When KBaTa₂O₆ (space group Fm-3m, #225) is calculated with r²SCAN, the cell volume per atom is 13.2 Å³ per atom. We ran r²SCAN on Re₃B₄C (space group P-6m2, #187) and found that its cell volume per atom is 9.3 Å³ per atom. When LaRh₃Al₂ (space group P6/mmm, #191) is calculated with r²SCAN, the cell volume per atom is 17.4 Å³ per atom. When Pb₂HgO₂I₂ (space group C2/m, #12) is calculated with r2SCAN+rVV10, the cell volume per atom is 25.6 Å³ per atom. When lithium gallium hydride (space group I4₁/amd, #141) is calculated with r2SCAN+rVV10, the cell volume per atom is 10.2 Å³ per atom. When strontium zirconate (space group R-3c, #167) is calculated with r²SCAN, the cell volume per atom is 13.9 Å³ per atom. Measurements on SrZrO3 (Pnma) find a volume of 13.79 Å³/atom (diffraction). We ran GGA-PBEsol on AuTlAs2 (space group C2/m) and found that its cell volume per atom is 23.1 Å³ per atom. When MnGeTe₂ (space group Pm, #6) is calculated with r2SCAN+rVV10, the cell volume per atom is 25.3 Å³ per atom. We ran GGA-PBEsol on CaPtN (space group P4/mmm, #123) and found that its cell volume per atom is 16.2 Å³ per atom. When Ta₃CAs (space group Cmcm, #63) is calculated with r²SCAN, the cell volume per atom is 14.7 Å³ per atom. We ran r2SCAN+rVV10 on TaSiAs (space group P4/nmm, #129) and found that its cell volume per atom is 16.0 Å³ per atom. In experiments on it, the volume is 16.03 Å³/atom (diffraction). We ran rev-vdW-DF2 on Rb₂NaZn₃P₃ (space group P-62m, #189) and found that its cell volume per atom is 24.5 Å³ per atom. We ran r2SCAN+rVV10 on Ti₅AlC₃H (space group P3m1, #156) and found that its cell volume per atom is 11.6 Å³ per atom. When P4S (space group Amm2) is calculated with r²SCAN, the cell volume per atom is 24.9 Å³ per atom. We ran r²SCAN on YNi3B2 (space group P6/mmm) (no spin) and found that its cell volume per atom is 11.0 Å³ per atom. We ran r2SCAN+rVV10 on Ra₂P₂Se₆ (space group P2₁/c, #14) and found that its cell volume per atom is 29.5 Å³ per atom.